Simulation summary

Pb3Se2Te [C2/m], C2/m order / LAK / theoretical bandgap: 1.09 eV
Zr<sub>2</sub>CSn MAX phase, +1.5% biaxial strain in the (0001) plane / WC+SOC / theoretical bandgap: 0.00 eV
γ-Si<sub>3</sub>N<sub>4</sub> / PBE / theoretical bandgap: 3.29 eV; vs lab value: band gap 4.8 eV (cubic spinel, powder, soft X-ray absorption and emission spectroscopy)
TiVSi<sub>4</sub> [Amm2], -1.5% uniaxial strain along [001] / PBEsol / theoretical bandgap: 0.00 eV
ordered Hg<sub>0.5</sub>Zn<sub>0.5</sub>S [P3m1] / HSE06 / theoretical bandgap: 1.52 eV
orthorhombic GeS [Pnma], +3% biaxial strain in the (100) plane / GW (G0W0@PBE) / theoretical bandgap: 1.78 eV; vs lab value: unstrained GeS (Pnma): band gap 1.77 eV (298 K)
GeSi2O6 [C222], at 3 GPa / PBEsol / theoretical bandgap: 4.72 eV
ScInSi2O7 [C2], +2% biaxial strain in the (010) plane / PBE0 / theoretical bandgap: 6.14 eV
CuAu-ordered InGaP2 [P-4m2] / PBE+D3 / theoretical bandgap: 0.75 eV; vs lab value: In0.5Ga0.5P (alloy): band gap 1.99 eV (13 K, direct)
TaMoCN [P-6] / PBEsol / theoretical bandgap: 0.00 eV
cinnabar CdTe [P3<sub>2</sub>21], on the lattice of HgTe / HSE06@PBE / theoretical bandgap: 0.92 eV; vs lab value: unstrained CdTe (phase not stated): band gap 1.44 eV (300 K, direct; zincblende and wurtzite not distinguished)
ordered Ga<sub>0.5</sub>Al<sub>0.5</sub>Sb<sub>0.25</sub>As<sub>0.75</sub> [Cm] / PBE / theoretical bandgap: 0.51 eV
Ta3GeO8 [I-42m] / WC / theoretical bandgap: 0.00 eV
ZrTaCN [P4/mmm] / optB88-vdW / theoretical bandgap: 0.00 eV
PbSiS4 [P-4m2], lattice parameters set to GeSiS4 values / GW (G0W0@PBE) / theoretical bandgap: 0.91 eV
CaPdF<sub>6</sub> [R-3] / RPBE / theoretical bandgap: 1.88 eV
CuAu-type CuInS<sub>2</sub>, +1% uniaxial strain along [100] / HSE03 / theoretical bandgap: 0.89 eV; vs lab value: unstrained CuInS2 (tetragonal, I-42d): band gap 1.5 eV (direct)
HfSnSe<sub>4</sub> [Imma] / HSE06 / theoretical bandgap: 0.31 eV
InAlSb2 [R3m] / PBE+SOC / theoretical bandgap: 0.00 eV
K<sub>2</sub>Na<sub>3</sub>Ag<sub>3</sub>Se<sub>4</sub> [Cm] / HSE06@PBE / theoretical bandgap: 1.76 eV
cubic perovskite YAlO<sub>3</sub> [Pm-3m] / GW (G0W0@PBE) / theoretical bandgap: 4.58 eV
LiCo<sub>3</sub>Fe<sub>3</sub>Ge<sub>4</sub> [R3m], +1% biaxial strain in the (11-20) plane / PBE / theoretical bandgap: 0.00 eV
LiAuRe<sub>2</sub>O<sub>8</sub> [I-4] / HSE06 / theoretical bandgap: 2.30 eV
ordered CoNiSi<sub>0.5</sub>Ge<sub>0.5</sub> [Pm], -0.75% uniaxial strain along [001] / PBE / theoretical bandgap: 0.00 eV
Cd4HgZnS6 [Cm], at 3 GPa / HSE06@PBE / theoretical bandgap: 1.79 eV
15R-ZnS [R3m] / HSE06 / theoretical bandgap: 3.49 eV; vs lab value: ZnS (phase not stated): band gap 3.8 eV (direct)
LaYS<sub>3</sub> [P3m1] / GW (G0W0@PBE) / theoretical bandgap: 3.11 eV; vs lab value: LaYS3 (P21/m): band gap 2.0 eV (at an unstated temperature)
Ba2ZrTiO6 [P4/mmm], +2% uniaxial strain along [001], other dimensions held / optB88-vdW / theoretical bandgap: 2.15 eV; vs lab value: unstrained Ba2ZrTiO6 (alloy, Pm-3m): band gap 3.3 eV (diffuse reflectance)
TiNbGa<sub>2</sub> [Pmmm], -2.25% biaxial strain in the (001) plane, other dimensions held / PBE / theoretical bandgap: 0.00 eV
Li<sub>9</sub>P<sub>2</sub>N [R-3m], -1.5% biaxial strain in the (10-10) plane / HSE06@PBE / theoretical bandgap: 1.72 eV
ordered In<sub>0.5</sub>Ga<sub>0.5</sub>As<sub>0.75</sub>Sb<sub>0.25</sub> [Pm], +3% biaxial strain in the (001) plane, other dimensions held / mBJ (remark: doubtful: so small a gap may close between the k-points) / theoretical bandgap: 0.08 eV
ZnIn<sub>2</sub>Se<sub>4</sub> [I-4] / r2SCAN / theoretical bandgap: 1.50 eV; vs lab value: band gap 1.82 eV (defect chalcopyrite, 298 K)